Simulation summary

According to DFT (PBEsol), ordered Mg0.5Hg0.5O in P-4m2 has a mass density of 7.372 g cm⁻³, a mean distance to the closest neighbouring atom of 2.050 Å, a length of lattice vector a of 3.406 Å, a c of 4.988 Å and a mean bond length between the Hg site and its 4 nearest neighbours of 2.258 Å.
At the DFT (PBEsol) level, RuSe2 in Pa-3 shows a mean atomic volume of 17.3 Å^3/atom. Experiment gives it a volume of 17.41 Å³/atom (diffraction).
At the PET-OMAD-S (machine-learned potential) level, L12 SnPt3 shows an enthalpy of formation of -0.40 eV atom⁻¹. Experiment gives it a formation enthalpy of -200 kJ/mol (give or take 0.022, at 298 K, by direct calorimetry).
At the PET-OMAD-S (machine-learned potential) level, Cd3Pd2 in P-3m1 shows an enthalpy of formation of -0.30 eV atom⁻¹.
At the rSCAN level, AlBNP in P3m1 (uniaxial strain ε = -0.5% along [11-20]) shows a CBM effective mass of 0.42 m0.
At the SCAN level, ordered Sn0.5Si0.5O2 in I4_1md shows an enthalpy of formation of -2.28 eV atom⁻¹.
At the rSCAN level, AlBPSb in P3m1 shows an enthalpy of formation of -0.17 eV atom⁻¹.
According to DFT (PBEsol), kotulskite (PdTe) in P63/mmc (+1.5% biaxial strain in the (0001) plane) has a perpendicular strain ε⊥ along the (0001) normal of -1.371 %.